Calculated properties

Task: estimate the PET-OMat-S (machine-learned potential) result for Al2As3B4PSb2 in Cm, No. 8 (under uniaxial strain of +3% in the [010] direction).
Answer: average volume per atom 18.6 Å³/atom

Task: estimate the DFT-r2SCAN result for PdNiGe2 in P21/m (-1.2% uniaxial strain along [001]).
Answer: average volume per atom 14.7 Å³/atom

Q: What does SevenNet-l3i5 (machine-learned potential) give for SnTe in P63/mmc, No. 194 (initial structure: wurtzite)?
A: The average volume per atom is 41.4 Å³/atom.
Measurements on SnTe (Fm-3m) find a volume of 31.45 Å³/atom (diffraction).

Task: estimate the DFT-PBEsol result for ilmenite-type GeO3Zn in R-3, No. 148.
Answer: average volume per atom 9.9 Å³/atom

Task: estimate the r²SCAN+D3(BJ) result for C12H24MnN6O2S4 in P21/c, No. 14 (at 4 GPa).
Answer: average volume per atom 8.7 Å³/atom
When C12H24MnN6O2S4 (P21/c) at ambient pressure is measured, the volume is 10.80 Å³/atom (200 K, diffraction).

Task: estimate the DFT-PBEsol result for IrNb2O8Ru in Imm2, No. 44.
Answer: average volume per atom 11.1 Å³/atom

Q: What does SCAN give for O6SnSrZr2 in R3, No. 146?
A: The average volume per atom is 15.7 Å³/atom.

Task: estimate the DFT-r2SCAN result for BeCd3Te4 in P-4m2.
Answer: average volume per atom 31.9 Å³/atom

Task: estimate the MACE-MPA-0 (machine-learned potential) result for OSc2 in I41/amd, No. 141.
Answer: average volume per atom 15.8 Å³/atom

Task: estimate the DFT-r2SCAN result for ordered Cd0.5Hg0.5S0.25Te0.75 in P3m1, No. 156.
Answer: average volume per atom 32.9 Å³/atom

Task: estimate the DFT-PBEsol result for F6TiY in Fm-3m, No. 225 ((110)-plane biaxial strain: -0.5%).
Answer: average volume per atom 17.4 Å³/atom

Q: What does DFT-r2SCAN give for La4PTe3 in Cmmm, No. 65?
A: The average volume per atom is 32.7 Å³/atom.

Q: What does DFT-PBEsol give for BaHfS4Sr in Cmmm, No. 65 ((001)-plane biaxial strain: +1%)?
A: The average volume per atom is 26.2 Å³/atom.

Task: estimate the DFT-r2SCAN result for AlIr3 in I4/mcm, No. 140 (at 15 GPa).
Answer: average volume per atom 13.5 Å³/atom

Q: What does DFT-r2SCAN give for Ge2MoZr2 in P4/mbm, No. 127?
A: The average volume per atom is 17.9 Å³/atom.

Task: estimate the MACE-MPA-0 (machine-learned potential) result for NbSe4Y in C2/c, No. 15.
Answer: average volume per atom 25.2 Å³/atom

Q: What does MACE-MPA-0 (machine-learned potential) give for AlTa4W5 in P4/mmm, No. 123 ((100)-plane biaxial strain: -1.2%)?
A: The average volume per atom is 16.5 Å³/atom.

Q: What does SCAN give for Cr2Ru in Fd-3m (at 3 GPa)?
A: The average volume per atom is 11.7 Å³/atom.

Q: What does DFT-PBEsol give for CaMgSTe in Amm2, No. 38?
A: The average volume per atom is 25.9 Å³/atom.

Q: What does DFT-PBEsol give for ordered K0.5Rb0.5SeO4F in P1, No. 1 ((010)-plane biaxial strain: -1%)?
A: The average volume per atom is 16.7 Å³/atom.

Q: What does PET-OMAD-S (machine-learned potential) give for ordered In1.75Ga0.25AsBi in Pm, No. 6 (under uniaxial strain of +0.5% in the [010] direction)?
A: The average volume per atom is 32.1 Å³/atom.

Task: estimate the DFT-r2SCAN result for CoCuLuP2 in I-4m2, No. 119.
Answer: average volume per atom 13.7 Å³/atom

Q: What does DFT-r2SCAN give for ordered PbSi0.6Ge0.4 in Cm, No. 8?
A: The average volume per atom is 30.3 Å³/atom.

Q: What does CHGNet 0.3.0 (machine-learned potential) give for NpRh2Ge2 in I4/mmm (+0.5% biaxial strain in the (110) plane)?
A: The average volume per atom is 18.1 Å³/atom.